* Au on Pd(100) at −2% strain, at 305 K and 0.1 ML/s: PBE hop and exchange barriers with kinetic Monte Carlo atoms swapped into the seed 0.0 %
* tetragonal MgHgGeS4 in I-4, no. 82: r2SCAN+rVV10 energy of formation -0.70 eV/atom
* baddeleyite-type TaON: r2SCAN meta-GGA volume 10.7 Å³/atom; vs experiment: volume = 10.76 Å³/atom (diffraction)
* orthorhombic Sr2SnSe3 in Imm2, no. 44: r2SCAN+rVV10 density 4.94 g/cm³, energy above competing phases 34 meV/atom, cohesive energy 4.29 eV/atom
* orthorhombic Rb2ZrF6 in Immm, no. 71: r2SCAN meta-GGA density 4.04 g/cm³, cohesive energy 4.99 eV/atom
* crystal of CuGaSe2 with zinc doping of 10^18.5 per cm³, thermally annealed at 400 °C following 750 °C growth at anion share 1 and copper share 1 under hydrogen at 10^−2 bar: our DFT code (r2SCAN) acceptor level 0.0408 eV
* BaCu in P63/mmc: DFT (PBE) net moment 0.00 μB/atom
* triclinic ZnNiSb2F16 in P-1, no. 2: r2SCAN+rVV10 density 3.86 g/cm³, energy above competing phases 50 meV/atom, cohesive energy 3.57 eV/atom
* monoclinic TiS2Cl2 in C2/m, no. 12: HSE06+D3 net moment 0.00 μB/atom
* trigonal CsLaSeS in P3m1, no. 156, (0001) face: r2SCAN+rVV10 (remark: may be polar) surface energy 1.08 J/m2
* tetragonal ErCo2B2 in I4/mmm, no. 139, H interstitial: r2SCAN meta-GGA (remark: 4f moments left out) binding energy of one added H atom -0.08 eV, volume that one added H atom takes up 2.1 Å³, change of the cell's net moment with one H atom added 0.00 μB
* rhombohedral Th3CO3Se in R3m, no. 160: HSE06 hybrid DFT computed band gap 1.49 eV
* Mg3SbAs in P3m1: r2SCAN meta-GGA net moment 0.00 μB/atom
* Nb-doped MoSe2 (10^19.3 cm⁻³) grown at 800 °C with an anion share of 0.75: VASP (PBEsol) log10 of the holes per cm³ 18.85, supersaturation -0.826 eV
* GaAs: the GaAs(110) surface with 1 O, 1 S and 2 H added, structure 1f8210: our DFT code (PBEsol) energy from the start -1.83 eV
* AlWReO8 in P2/m: r2SCAN meta-GGA net moment 0.00 μB/atom